Relaxed structures from a DFT study of interstitial Cu in HfSiO4 (I41/amd)

They can include metastable forms and reference structures, such as a clean host or a free molecule. Learned potentials proposed many of the starting structures, and made any amorphous part.

A periodic cell (CuHf16O64Si16, charge +1), relaxed in DD-RSH-CAM:
97
Lattice="6.5812 -6.5812 5.9708 6.5812 6.5812 5.9708 -6.5812 -6.5812 5.9708" pbc="T T T"
Cu 1.559 0.062 2.327
O -1.214 -1.665 2.633
O 1.197 -1.806 2.685
Si -0.044 -1.697 3.739
Hf 3.346 1.698 3.76
O 3.33 -2.856 4.141
O 3.28 -0.438 4.116
O -0.055 -2.867 4.83
O 0 -0.44 4.753
Hf -0.007 -4.943 5.218
Si 3.282 -1.637 5.208
O -2.086 -4.907 5.609
O 2.073 -4.938 5.63
O 4.48 -4.943 5.63
O 2.082 1.646 5.612
O 4.484 1.656 5.636
O -4.511 -4.944 5.671
O 2.068 -1.649 6.272
O 4.482 -1.62 6.287
Si -3.264 -4.913 6.694
Si 3.275 -4.934 6.709
Hf -0.01 -1.65 6.715
Hf 6.565 -1.615 6.698
Si 3.27 1.645 6.711
Hf 6.528 4.881 6.675
O -0.022 -6.143 7.13
O -0.009 -3.73 7.137
O 6.5 -3.676 7.091
O 6.575 0.446 7.121
O 6.558 2.84 7.108
O 6.48 -6.088 7.159
O -3.175 -6.153 7.749
O 3.277 -6.138 7.785
O -3.283 -3.739 7.799
O 3.272 -3.726 7.778
O 3.271 0.442 7.784
O 3.271 2.853 7.78
Hf -3.188 -8.34 8.196
Hf 3.277 -8.223 8.207
Si -0.008 -4.936 8.201
Si 6.451 -4.814 8.198
Hf 3.278 -1.645 8.199
Si 6.569 1.645 8.201
O -1.178 -8.245 8.609
O 1.213 -8.217 8.613
O -1.218 -1.638 8.622
O 1.191 -1.635 8.617
O 5.36 -1.641 8.623
O 7.772 -1.645 8.616
O -1.205 -4.924 9.292
O 1.188 -4.942 9.282
O 5.31 -4.869 9.303
O 7.719 -4.811 9.25
O 5.364 1.644 9.267
O 7.776 1.656 9.273
Si 0.021 -8.227 9.693
Hf 3.25 -4.933 9.699
Si -0.011 -1.636 9.692
Si 6.568 -1.642 9.693
Hf 3.283 1.644 9.688
Hf 9.859 1.626 9.709
O 3.279 -9.433 10.11
O 3.283 -7.022 10.112
O 3.251 -2.849 10.115
O 9.869 -2.842 10.117
O 3.283 -0.436 10.126
O 9.856 -0.439 10.111
O 0.005 -9.43 10.757
O -0.007 -7.017 10.76
O -0.017 -2.848 10.768
O 6.574 -2.844 10.775
O -0.01 -0.447 10.79
O 6.571 -0.44 10.771
Hf -0.02 -11.503 11.167
Si 3.28 -8.228 11.186
Hf 0 -4.945 11.187
Hf 6.555 -4.925 11.203
Si 3.27 -1.648 11.192
Si 9.855 -1.635 11.187
O 4.484 -4.954 11.612
O 2.071 -4.943 11.612
O 2.074 -8.231 12.26
O 4.484 -8.223 12.264
O 4.491 -1.695 12.258
O 2.076 -1.645 12.288
O 8.657 -1.64 12.26
O 11.062 -1.648 12.256
Si 3.281 -4.971 12.678
Hf 6.592 -1.643 12.665
O 6.575 -6.139 13.086
O 6.577 -3.736 13.095
O 3.269 -6.161 13.759
O 3.3 -3.771 13.759
Hf 3.275 -8.225 14.165
Si 6.576 -4.942 14.171
O 5.369 -4.945 15.246
O 7.774 -4.941 15.254

A periodic cell (CuHf16O64Si16, net moment 1 μB), relaxed in DD-RSH-CAM with forces of up to 0.16 eV/Å left:
97
Lattice="6.5812 -6.5812 5.9708 6.5812 6.5812 5.9708 -6.5812 -6.5812 5.9708" pbc="T T T"
Cu 1.624 0.052 1.586
O 1.193 -1.887 2.746
O -1.218 -1.649 2.679
Si -0.022 -1.69 3.766
Hf 3.324 1.676 3.755
O 3.264 -0.425 4.137
O 3.333 -2.85 4.18
O 0.01 -0.436 4.791
O -0.068 -2.854 4.879
Hf 0.014 -4.929 5.235
Si 3.284 -1.62 5.226
O -2.056 -4.853 5.608
O 4.48 -4.911 5.627
O 2.083 1.658 5.637
O -4.478 -4.917 5.707
O 2.081 -4.928 5.653
O 4.487 1.645 5.65
O 2.078 -1.637 6.301
O 4.491 -1.597 6.303
Si 3.289 -4.923 6.721
Si -3.205 -4.826 6.715
Hf -0.007 -1.636 6.737
Hf 6.583 -1.603 6.717
Si 3.279 1.654 6.726
Hf 6.546 4.855 6.727
O -0.002 -6.121 7.145
O 6.548 -3.643 7.141
O 6.595 0.435 7.149
O 6.567 2.81 7.122
O 6.36 -6.017 7.152
O -0.002 -3.714 7.17
O 3.292 -6.12 7.804
O -3.077 -6.033 7.794
O -3.264 -3.656 7.808
O 3.293 -3.714 7.781
O 3.276 0.454 7.805
O 3.283 2.86 7.798
Hf -3.248 -8.313 8.22
Hf 3.293 -8.212 8.223
Si 0 -4.924 8.228
Si 6.482 -4.809 8.233
Hf 3.297 -1.636 8.211
Si 6.586 1.636 8.224
O -1.171 -8.203 8.628
O 1.226 -8.207 8.639
O -1.2 -1.602 8.648
O 1.213 -1.633 8.644
O 5.379 -1.617 8.637
O 7.791 -1.625 8.646
O 7.76 -4.908 9.239
O -1.191 -4.91 9.321
O 1.208 -4.93 9.296
O 5.341 -4.843 9.344
O 5.373 1.644 9.28
O 7.784 1.646 9.306
Si 0.02 -8.209 9.707
Hf 3.272 -4.929 9.717
Si 0.009 -1.62 9.722
Si 6.582 -1.63 9.714
Hf 3.297 1.652 9.706
Hf 9.868 1.653 9.713
O 3.283 -9.424 10.135
O 3.299 -7.009 10.129
O 3.347 -2.852 10.075
O 9.87 -2.836 10.143
O 9.864 -0.424 10.137
O 3.285 -0.435 10.154
O 0.003 -9.416 10.775
O 0.008 -7.004 10.781
O -0.028 -2.851 10.768
O 6.594 -2.843 10.784
O 0.027 -0.426 10.812
O 6.576 -0.429 10.793
Hf -0.03 -11.486 11.193
Si 3.291 -8.212 11.206
Hf 0.005 -4.928 11.207
Hf 6.572 -4.93 11.216
Si 3.313 -1.684 11.185
Si 9.855 -1.628 11.212
O 2.087 -4.936 11.617
O 4.498 -4.94 11.641
O 2.107 -1.857 12.219
O 2.081 -8.208 12.272
O 4.494 -8.199 12.285
O 4.515 -1.656 12.266
O 8.649 -1.627 12.281
O 11.045 -1.622 12.292
Si 3.286 -4.951 12.697
Hf 6.582 -1.632 12.7
O 6.595 -6.128 13.113
O 6.589 -3.722 13.12
O 3.276 -6.15 13.772
O 3.303 -3.775 13.797
Hf 3.29 -8.19 14.198
Si 6.592 -4.928 14.194
O 5.384 -4.939 15.269
O 7.79 -4.924 15.28

A periodic cell (CuHf16O64Si16, charge -1), relaxed in DD-RSH-CAM with forces of up to 0.23 eV/Å left:
97
Lattice="6.5812 -6.5812 5.9708 6.5812 6.5812 5.9708 -6.5812 -6.5812 5.9708" pbc="T T T"
Cu 1.423 -0.217 2.575
O -1.226 -1.618 2.666
Si 0.153 -1.754 3.605
Hf 3.337 1.674 3.744
O 3.386 -0.424 4.139
O 3.298 -2.839 4.151
O -0.052 -0.469 4.827
O 0.046 -2.822 4.874
Hf 0.023 -4.92 5.208
Si 3.328 -1.617 5.221
O -4.493 -4.899 5.648
O -2.078 -4.931 5.637
O 4.495 -4.908 5.64
O 2.059 1.639 5.632
O 4.429 1.562 5.57
O 2.097 -4.934 5.671
O 2.123 -1.601 6.292
O 4.525 -1.608 6.305
Si -3.281 -4.918 6.704
Si 3.305 -4.915 6.729
Hf 0.006 -1.626 6.662
Si 3.278 1.647 6.701
Hf 6.548 4.819 6.746
Hf 6.602 -1.492 6.754
O 6.144 2.797 6.854
O -0.004 -6.135 7.137
O 6.523 -6.008 7.114
O 0.012 -3.714 7.141
O 6.548 -3.595 7.133
O 6.697 0.59 7.178
O -3.305 -6.142 7.773
O 3.306 -6.114 7.807
O -3.274 -3.732 7.798
O 3.301 -3.702 7.79
O 3.316 0.466 7.804
O 3.286 2.869 7.755
Hf -3.225 -8.35 8.203
Hf 3.327 -8.204 8.213
Si 0.013 -4.921 8.195
Si 6.494 -4.789 8.185
Hf 3.294 -1.621 8.206
Si 6.682 1.976 8.227
O 7.366 3.608 8.491
O -1.18 -8.213 8.623
O 1.223 -8.195 8.624
O -1.196 -1.613 8.62
O 1.227 -1.587 8.604
O 5.384 -1.574 8.64
O 7.803 -1.624 8.653
O 7.753 -4.868 9.244
O -1.202 -4.926 9.262
O 1.215 -4.935 9.267
O 5.341 -4.857 9.294
O 5.426 1.791 9.296
O 7.819 1.451 9.359
Si 0.026 -8.213 9.705
Hf 3.267 -4.917 9.708
Si 0.023 -1.597 9.683
Si 6.587 -1.624 9.717
Hf 9.853 1.617 9.729
Hf 3.34 1.673 9.687
O 3.284 -9.414 10.111
O 3.275 -7 10.137
O 3.289 -2.829 10.11
O 9.891 -2.849 10.135
O 9.897 -0.444 10.118
O 3.286 -0.418 10.153
O 0.042 -2.836 10.703
O 0.018 -9.416 10.759
O 0.009 -7.005 10.784
O 6.584 -2.851 10.769
O 6.55 -0.45 10.819
O 0.028 -0.412 10.777
Hf 0.002 -11.486 11.179
Si 3.291 -8.216 11.195
Hf 6.555 -4.977 11.206
Hf -0.035 -4.925 11.182
Si 3.278 -1.644 11.206
Si 9.877 -1.634 11.198
O 4.485 -4.951 11.607
O 2.081 -4.885 11.621
O 2.086 -8.215 12.273
O 4.482 -8.244 12.278
O 2.088 -1.715 12.304
O 4.492 -1.675 12.277
O 8.665 -1.63 12.257
O 11.07 -1.596 12.268
Si 3.291 -4.974 12.682
Hf 6.597 -1.638 12.681
O 6.581 -6.12 13.106
O 6.574 -3.718 13.106
O 3.301 -6.177 13.745
O 3.345 -3.797 13.782
Hf 3.311 -8.224 14.179
Si 6.593 -4.919 14.185
O 7.814 -4.912 15.241
O 5.391 -4.936 15.261

A periodic cell (CuHf16O64Si16, charge -2, net moment 1 μB), relaxed in DD-RSH-CAM:
97
Lattice="6.5812 -6.5812 5.9708 6.5812 6.5812 5.9708 -6.5812 -6.5812 5.9708" pbc="T T T"
O -1.247 -1.608 2.675
Cu 1.47 -0.171 2.821
Si 0.132 -1.767 3.613
Hf 3.31 1.618 3.723
O 3.291 -2.88 4.157
O 3.642 -0.514 4.152
O -0.091 -0.464 4.831
O 0.032 -2.823 4.889
Hf 0.023 -4.919 5.204
Si 3.376 -1.657 5.224
O -4.489 -4.903 5.636
O -2.073 -4.912 5.611
O 4.488 -4.904 5.638
O 4.425 1.565 5.589
O 2.09 -4.934 5.667
O 2.035 1.609 5.655
O 2.141 -1.587 6.266
O 4.534 -1.678 6.351
Si -3.269 -4.922 6.69
Si 3.297 -4.917 6.725
Hf 0.007 -1.621 6.661
Si 3.268 1.638 6.699
Hf 6.604 -1.49 6.76
O 6.169 2.815 6.84
Hf 6.558 4.857 6.778
O 0.012 -6.135 7.118
O 6.504 -6.007 7.097
O 0.017 -3.718 7.142
O 6.518 -3.596 7.113
O 6.675 0.586 7.178
O -3.231 -6.162 7.717
O 3.299 -6.12 7.796
O -3.274 -3.728 7.767
O 3.279 -3.706 7.791
O 3.318 0.46 7.81
O 3.275 2.863 7.758
Hf -3.187 -8.308 8.227
Hf 3.324 -8.204 8.205
Si 0.02 -4.933 8.193
Si 6.462 -4.79 8.17
Hf 3.293 -1.625 8.207
Si 6.668 1.983 8.215
O 7.33 3.614 8.508
O -1.137 -8.235 8.59
O 1.241 -8.187 8.626
O -1.196 -1.61 8.616
O 1.226 -1.579 8.588
O 7.79 -1.611 8.644
O 5.374 -1.574 8.659
O 7.679 -4.783 9.24
O -1.168 -4.964 9.264
O 1.232 -4.945 9.253
O 5.296 -4.86 9.274
O 7.81 1.46 9.345
O 5.417 1.794 9.286
Si 0.041 -8.209 9.702
Hf 3.255 -4.918 9.718
Si 0.026 -1.598 9.676
Si 6.585 -1.619 9.719
Hf 9.846 1.617 9.713
Hf 3.334 1.675 9.684
O 3.28 -9.414 10.114
O 3.271 -6.999 10.142
O 3.268 -2.823 10.12
O 9.844 -2.817 10.114
O 9.902 -0.427 10.123
O 3.277 -0.417 10.156
O 0.019 -9.42 10.742
O 0.06 -2.837 10.683
O 0.029 -7.014 10.793
O 6.573 -2.838 10.779
O 0.029 -0.409 10.765
O 6.558 -0.441 10.812
Hf 0.002 -11.484 11.184
Si 3.29 -8.217 11.198
Hf 6.553 -4.972 11.191
Hf -0.06 -4.917 11.167
Si 3.266 -1.637 11.218
Si 9.874 -1.633 11.189
O 2.074 -4.893 11.621
O 4.482 -4.937 11.614
O 2.085 -8.218 12.275
O 4.483 -8.244 12.279
O 2.083 -1.688 12.325
O 4.497 -1.675 12.267
O 8.669 -1.622 12.262
O 11.071 -1.599 12.263
Si 3.283 -4.965 12.687
Hf 6.604 -1.638 12.672
O 6.566 -6.121 13.107
O 6.58 -3.719 13.102
O 3.299 -6.173 13.747
O 3.327 -3.781 13.779
Hf 3.31 -8.245 14.19
Si 6.591 -4.92 14.18
O 7.809 -4.914 15.236
O 5.389 -4.929 15.257

A periodic cell (CuHf16O64Si16, charge -3), relaxed in DD-RSH-CAM with forces of up to 0.22 eV/Å left:
97
Lattice="6.5812 -6.5812 5.9708 6.5812 6.5812 5.9708 -6.5812 -6.5812 5.9708" pbc="T T T"
O -1.116 -1.773 2.538
O 1.296 -1.684 2.598
Si 0.122 -2.603 3.278
Hf 3.279 1.667 3.744
O 3.316 -2.841 4.165
O 3.301 -0.423 4.173
O 0.043 -2.856 4.881
O 0.009 -0.321 4.988
Si 3.305 -1.634 5.239
Hf 0.019 -4.98 5.27
O 4.474 1.652 5.619
O -2.068 -4.954 5.692
O -4.477 -4.935 5.653
O 2.11 -4.937 5.675
O 4.518 -4.924 5.697
O 2.089 1.693 5.678
O 4.496 -1.659 6.329
O 2.106 -1.649 6.309
Hf -0.04 -1.567 6.625
Hf 6.599 4.997 6.604
Si -3.288 -4.928 6.735
Hf 6.6 -1.49 6.746
Si 3.308 1.644 6.726
Si 3.302 -4.941 6.754
O 6.592 2.883 6.895
O 6.61 -6.084 7.121
O -0.008 -3.712 7.131
O 0.051 -6.128 7.168
O 6.601 -3.669 7.154
O 6.595 0.588 7.202
O 3.242 -6.15 7.828
O -3.294 -6.135 7.807
O -3.32 -3.734 7.807
O 3.283 -3.74 7.822
O 3.283 0.434 7.783
O 3.373 2.836 7.797
Hf 3.214 -8.26 8.238
Si -0.021 -4.892 8.211
Si 6.6 -4.891 8.211
Hf 3.291 -1.642 8.205
Hf -3.205 -8.2 8.251
Si 6.63 1.917 8.306
O 1.165 -8.618 8.37
O -1.2 -1.59 8.592
O 1.237 -1.598 8.613
O 5.385 -1.603 8.638
O -1.064 -8.096 8.694
O 7.803 -1.591 8.656
O -1.243 -4.9 9.256
O 1.166 -4.865 9.3
O 5.367 -4.927 9.256
O 7.794 -4.904 9.293
O 7.869 1.417 9.341
O 5.361 1.505 9.343
Si 0.011 -1.564 9.645
Si 0.33 -8.09 9.73
Hf 3.227 -4.966 9.727
Si 6.59 -1.613 9.712
Hf 9.873 1.629 9.729
Hf 3.339 1.667 9.724
Cu 4.908 -6.994 9.945
O 2.009 -7.377 9.989
O 3.318 -9.442 10.135
O 3.315 -2.85 10.118
O 9.892 -2.841 10.105
O 3.319 -0.438 10.122
O 9.943 -0.423 10.1
O -0.009 -2.773 10.694
O 0.015 -0.352 10.725
O 0.166 -9.328 10.814
O 6.578 -2.835 10.758
O 6.56 -0.45 10.828
O -0.175 -6.955 10.868
Si 3.206 -8.045 11.066
Hf 0.029 -11.391 11.209
Hf -0.022 -4.912 11.212
Si 3.31 -1.643 11.189
Si 9.9 -1.626 11.165
Hf 6.596 -4.944 11.262
O 2.117 -4.966 11.606
O 4.5 -4.811 11.627
O 2.094 -1.611 12.22
O 8.675 -1.611 12.196
O 11.095 -1.598 12.229
O 4.431 -8.273 12.291
O 2.108 -8.126 12.337
O 4.491 -1.648 12.301
Si 3.311 -4.899 12.698
Hf 6.581 -1.677 12.692
O 6.484 -3.754 13.072
O 6.584 -6.117 13.234
O 3.382 -6.098 13.765
O 3.261 -3.703 13.782
Hf 3.312 -8.207 14.117
Si 6.584 -4.873 14.228
O 7.812 -4.855 15.268
O 5.397 -4.818 15.316

A periodic cell (CuHf16O64Si16, charge -4, net moment 1 μB), relaxed in DD-RSH-CAM with forces of up to 0.22 eV/Å left:
97
Lattice="6.5812 -6.5812 5.9708 6.5812 6.5812 5.9708 -6.5812 -6.5812 5.9708" pbc="T T T"
O -1.08 -1.845 2.501
O 1.311 -1.678 2.6
Si 0.166 -2.633 3.269
Hf 3.268 1.669 3.745
O 3.317 -2.832 4.176
O 3.304 -0.415 4.156
O 0.057 -2.86 4.875
O 0.051 -0.322 5.001
Si 3.31 -1.614 5.242
Hf 0.024 -4.981 5.271
O 2.106 -4.942 5.647
O 4.458 1.647 5.618
O -4.483 -4.917 5.653
O -2.069 -4.931 5.693
O 4.513 -4.944 5.675
O 2.076 1.697 5.681
O 2.104 -1.601 6.296
O 4.517 -1.607 6.308
Hf -0.018 -1.565 6.638
Hf 6.601 4.987 6.601
Si -3.291 -4.919 6.732
Si 3.293 -4.908 6.746
Hf 6.602 -1.486 6.742
Si 3.295 1.642 6.735
O 6.534 2.879 6.902
O 6.598 -6.089 7.124
O 0.011 -3.716 7.138
O 0.044 -6.129 7.166
O 6.581 -3.675 7.153
O 6.58 0.578 7.204
O 3.291 -3.632 7.668
O -3.295 -6.132 7.795
O 3.208 -6.138 7.781
O -3.328 -3.73 7.809
O 3.279 0.443 7.8
O 3.363 2.84 7.802
Hf -3.2 -8.2 8.242
Hf 3.227 -8.236 8.244
Si -0.01 -4.897 8.222
Si 6.574 -4.896 8.219
Hf 3.296 -1.679 8.223
Si 6.638 1.898 8.303
O 1.162 -8.606 8.372
O -1.203 -1.594 8.605
O 1.226 -1.585 8.605
O 5.397 -1.594 8.629
O -1.07 -8.091 8.691
O 7.809 -1.599 8.658
O -1.253 -4.891 9.249
O 1.156 -4.895 9.325
O 5.361 -4.949 9.279
O 7.788 -4.9 9.284
O 7.866 1.371 9.336
O 5.364 1.529 9.347
Si 0.013 -1.558 9.647
Si 0.322 -8.078 9.718
Si 6.591 -1.615 9.708
Hf 9.871 1.628 9.74
Hf 3.337 1.692 9.724
O 2.028 -7.316 9.945
Cu 5.038 -7.093 9.89
Hf 3.199 -5.332 9.884
O 3.323 -9.384 10.144
O 3.306 -2.852 10.093
O 9.893 -2.844 10.108
O 3.32 -0.418 10.145
O 9.946 -0.43 10.096
O -0.011 -2.766 10.697
O 0.019 -0.345 10.724
O 0.175 -9.315 10.806
O 6.579 -2.833 10.755
O 6.545 -0.451 10.825
O -0.16 -6.947 10.856
Si 3.247 -7.954 11.084
Hf 0.019 -11.387 11.21
Hf -0.032 -4.901 11.21
Si 3.306 -1.667 11.169
Si 9.895 -1.626 11.165
Hf 6.569 -4.943 11.256
O 2.048 -4.915 11.702
O 4.498 -4.815 11.669
O 2.096 -1.624 12.223
O 8.659 -1.61 12.177
O 11.093 -1.593 12.224
O 4.456 -8.273 12.308
O 2.11 -8.11 12.329
O 4.488 -1.662 12.299
Si 3.295 -4.905 12.721
Hf 6.58 -1.678 12.684
O 6.49 -3.749 13.072
O 6.573 -6.115 13.243
O 3.384 -6.102 13.789
O 3.266 -3.709 13.812
Hf 3.317 -8.205 14.115
Si 6.585 -4.867 14.228
O 5.399 -4.807 15.317
O 7.81 -4.844 15.271

A periodic cell (CuHf16O64Si16, charge -5), relaxed in DD-RSH-CAM with forces of up to 0.19 eV/Å left:
97
Lattice="6.5812 -6.5812 5.9708 6.5812 6.5812 5.9708 -6.5812 -6.5812 5.9708" pbc="T T T"
O -1.062 -1.896 2.473
O 1.327 -1.681 2.6
Si 0.188 -2.644 3.26
Hf 3.27 1.662 3.747
O 3.303 -0.421 4.146
O 3.319 -2.836 4.174
O 0.063 -2.869 4.865
O 0.061 -0.321 5.003
Si 3.31 -1.614 5.239
Hf 0.026 -4.985 5.271
O 2.105 -4.943 5.643
O 4.452 1.641 5.617
O 4.511 -4.952 5.672
O -4.486 -4.902 5.664
O -2.065 -4.916 5.701
O 2.071 1.7 5.683
O 2.101 -1.589 6.286
O 4.52 -1.592 6.296
Hf -0.024 -1.566 6.635
Hf 6.594 4.977 6.602
Si -3.289 -4.918 6.737
Hf 6.607 -1.495 6.738
Si 3.292 1.646 6.739
Si 3.291 -4.901 6.751
O 6.5 2.87 6.902
O 6.597 -6.092 7.127
O 0.022 -3.722 7.141
O 6.576 -3.678 7.149
O 0.04 -6.131 7.167
O 6.592 0.565 7.204
O 3.295 -3.592 7.616
O -3.29 -6.14 7.789
O 3.191 -6.128 7.777
O -3.319 -3.739 7.822
O 3.275 0.446 7.8
O 3.364 2.843 7.807
Hf -3.195 -8.221 8.226
Si -0.002 -4.902 8.228
Si 6.576 -4.896 8.22
Hf 3.297 -1.672 8.229
Hf 3.22 -8.215 8.293
Si 6.645 1.879 8.297
O 1.141 -8.644 8.361
O -1.203 -1.602 8.62
O 1.222 -1.575 8.599
O 5.401 -1.586 8.624
O -1.077 -8.095 8.69
O 7.808 -1.609 8.674
O -1.252 -4.892 9.249
O 1.155 -4.905 9.333
O 5.376 -4.924 9.284
O 7.8 -4.899 9.274
O 7.862 1.346 9.346
O 5.366 1.543 9.346
Si 0.017 -1.557 9.649
Si 0.324 -8.088 9.711
Si 6.585 -1.613 9.712
Hf 9.868 1.621 9.731
Hf 3.34 1.746 9.734
Cu 5.104 -7.118 9.834
O 1.991 -7.336 9.899
Hf 3.202 -5.461 9.953
O 3.31 -2.791 10.074
O 9.893 -2.849 10.115
O 9.946 -0.434 10.093
O 3.331 -9.349 10.168
O 3.317 -0.364 10.164
O -0.002 -2.763 10.698
O 0.027 -0.342 10.722
O 0.161 -9.324 10.801
O 6.577 -2.833 10.756
O 6.528 -0.449 10.825
O -0.16 -6.954 10.854
Si 3.255 -7.831 11.138
Hf 0.017 -11.39 11.213
Hf -0.025 -4.902 11.205
Hf 6.55 -4.946 11.244
Si 3.305 -1.631 11.164
Si 9.892 -1.626 11.168
O 2.014 -4.836 11.718
O 4.509 -4.788 11.67
O 2.097 -1.613 12.225
O 8.644 -1.604 12.157
O 11.101 -1.585 12.206
O 4.472 -8.274 12.333
O 4.488 -1.654 12.298
O 2.091 -8.155 12.351
Si 3.287 -4.954 12.696
Hf 6.583 -1.686 12.682
O 6.484 -3.761 13.064
O 6.564 -6.123 13.253
O 3.372 -6.118 13.803
O 3.275 -3.741 13.807
Hf 3.316 -8.216 14.12
Si 6.582 -4.87 14.227
O 5.4 -4.811 15.319
O 7.807 -4.84 15.272

A periodic cell (CuHf16O64Si16, charge +3), relaxed in HSE06 with forces of up to 0.21 eV/Å left:
97
Lattice="6.5812 -6.5812 5.9708 6.5812 6.5812 5.9708 -6.5812 -6.5812 5.9708" pbc="T T T"
Cu 1.676 0.222 1.521
O -1.203 -1.686 2.656
O 1.237 -1.627 2.666
Si 0.006 -1.638 3.748
Hf 3.403 1.696 3.787
O 3.309 -0.429 4.117
O 3.332 -2.862 4.19
O 0.028 -2.846 4.821
O 0.005 -0.395 4.798
Hf 0.042 -4.931 5.22
Si 3.297 -1.613 5.245
O -2.035 -4.849 5.571
O 2.059 1.648 5.561
O 4.495 1.672 5.649
O 4.511 -4.962 5.667
O 2.094 -4.925 5.671
O -4.517 -4.92 5.782
O 2.077 -1.622 6.308
O 4.505 -1.6 6.318
Si -3.164 -4.769 6.668
Hf 0.003 -1.655 6.738
Hf 6.576 -1.619 6.731
Si 3.245 1.663 6.695
Hf 6.431 4.783 6.686
Si 3.3 -4.917 6.754
O -0.018 -6.143 7.131
O 0.009 -3.719 7.144
O 6.443 -3.716 7.094
O 6.59 0.422 7.138
O 6.616 2.824 7.135
O 6.479 -6.186 7.196
O -3.15 -6.138 7.711
O 3.337 -6.124 7.835
O -3.149 -3.696 7.841
O 3.315 -3.707 7.839
O 3.249 0.458 7.779
O 3.249 2.876 7.774
Hf 3.272 -8.201 8.237
Si 0.024 -4.935 8.207
Si 6.43 -4.836 8.207
Hf 3.279 -1.619 8.217
Si 6.596 1.615 8.223
Hf -3.163 -8.375 8.309
O -1.173 -8.232 8.648
O 1.227 -8.198 8.63
O 7.781 -1.688 8.626
O -1.219 -1.636 8.646
O 1.208 -1.619 8.646
O 5.351 -1.665 8.655
O 7.927 -5.121 8.855
O -1.19 -4.963 9.297
O 1.217 -4.936 9.301
O 7.798 1.631 9.309
O 5.373 1.651 9.265
O 5.404 -4.871 9.397
Hf 3.318 1.681 9.635
Si 0.043 -8.213 9.721
Hf 3.253 -4.908 9.744
Si 6.576 -1.668 9.717
Si -0.007 -1.623 9.717
Hf 9.857 1.616 9.751
O 3.268 -9.428 10.127
O 3.298 -6.992 10.136
O 9.835 -2.858 10.139
O 3.32 -0.37 10.136
O 9.852 -0.433 10.133
O 3.187 -2.812 10.202
O 0.025 -9.428 10.784
O 0.013 -7.009 10.795
O -0.005 -2.86 10.791
O 6.626 -2.903 10.78
O 6.562 -0.455 10.796
O -0.029 -0.427 10.821
Hf -0.049 -11.469 11.132
Si 3.293 -8.209 11.208
Hf 0.013 -4.968 11.2
Si 3.29 -1.562 11.218
Si 9.821 -1.639 11.204
Hf 6.509 -4.945 11.339
O 2.059 -4.944 11.629
O 4.472 -4.921 11.66
O 2.086 -8.242 12.296
O 4.511 -8.209 12.278
O 4.47 -1.689 12.317
O 11.038 -1.655 12.279
O 8.637 -1.616 12.293
O 2.034 -1.356 12.337
Si 3.253 -4.954 12.716
Hf 6.596 -1.63 12.691
O 6.573 -6.139 13.141
O 6.581 -3.718 13.14
O 3.278 -6.144 13.8
O 3.232 -3.737 13.789
Hf 3.292 -8.191 14.194
Si 6.584 -4.928 14.218
O 5.355 -4.909 15.274
O 7.788 -4.93 15.304

A periodic cell (CuHf16O64Si16, charge +1), relaxed in HSE06 with forces of up to 0.23 eV/Å left:
97
Lattice="6.5812 -6.5812 5.9708 6.5812 6.5812 5.9708 -6.5812 -6.5812 5.9708" pbc="T T T"
Cu 1.581 0.086 2.152
O -1.202 -1.649 2.649
O 1.227 -1.765 2.703
Si -0.024 -1.665 3.758
Hf 3.34 1.696 3.772
O 3.298 -0.424 4.134
O 3.345 -2.855 4.162
O -0.029 -2.853 4.842
O 0.009 -0.413 4.785
Hf 0.006 -4.93 5.229
Si 3.296 -1.627 5.229
O -2.067 -4.882 5.62
O 2.077 -4.926 5.649
O 4.498 -4.932 5.644
O 2.083 1.651 5.629
O -4.51 -4.936 5.684
O 4.498 1.66 5.651
O 2.076 -1.638 6.295
O 4.503 -1.606 6.309
Si -3.251 -4.892 6.706
Si 3.288 -4.925 6.727
Hf 0.003 -1.637 6.737
Hf 6.58 -1.599 6.722
Si 3.279 1.655 6.728
Hf 6.535 4.889 6.689
O -0.016 -6.137 7.144
O 0 -3.712 7.149
O 6.518 -3.659 7.112
O 6.587 0.454 7.137
O 6.569 2.859 7.129
O 6.451 -6.084 7.167
O -3.128 -6.146 7.761
O 3.292 -6.134 7.807
O -3.277 -3.72 7.818
O 3.288 -3.71 7.798
O 3.278 0.446 7.805
O 3.281 2.869 7.799
Hf -3.183 -8.325 8.222
Hf 3.292 -8.214 8.217
Si -0.003 -4.923 8.217
Si 6.464 -4.805 8.222
Hf 3.29 -1.635 8.222
Si 6.581 1.656 8.221
O -1.169 -8.233 8.63
O 1.234 -8.203 8.63
O -1.214 -1.624 8.639
O 1.212 -1.624 8.634
O 5.364 -1.628 8.64
O 7.792 -1.634 8.632
O -1.204 -4.913 9.311
O 1.202 -4.93 9.298
O 5.32 -4.859 9.332
O 7.744 -4.824 9.27
O 5.367 1.655 9.285
O 7.796 1.671 9.293
Si 0.037 -8.213 9.713
Hf 3.257 -4.919 9.722
Si 0.001 -1.623 9.709
Si 6.581 -1.629 9.709
Hf 9.869 1.637 9.725
Hf 3.297 1.655 9.705
O 3.288 -9.426 10.123
O 3.298 -7.005 10.128
O 3.268 -2.847 10.128
O 9.873 -2.842 10.135
O 3.296 -0.417 10.146
O 9.867 -0.423 10.129
O 0.02 -9.424 10.78
O 0.007 -6.997 10.781
O -0.009 -2.844 10.785
O 6.59 -2.842 10.79
O 0.004 -0.427 10.809
O 6.582 -0.421 10.79
Hf -0.014 -11.492 11.185
Si 3.294 -8.218 11.204
Hf 0.004 -4.93 11.203
Hf 6.565 -4.913 11.23
Si 3.285 -1.641 11.208
Si 9.862 -1.628 11.204
O 2.072 -4.931 11.628
O 4.499 -4.943 11.632
O 2.081 -8.221 12.28
O 4.505 -8.215 12.283
O 4.511 -1.688 12.277
O 2.078 -1.648 12.299
O 8.658 -1.628 12.28
O 11.077 -1.64 12.274
Si 3.288 -4.96 12.697
Hf 6.6 -1.632 12.682
O 6.587 -6.137 13.106
O 6.591 -3.713 13.116
O 3.279 -6.158 13.779
O 3.306 -3.756 13.783
Hf 3.288 -8.218 14.19
Si 6.587 -4.93 14.188
O 5.374 -4.932 15.266
O 7.791 -4.928 15.275
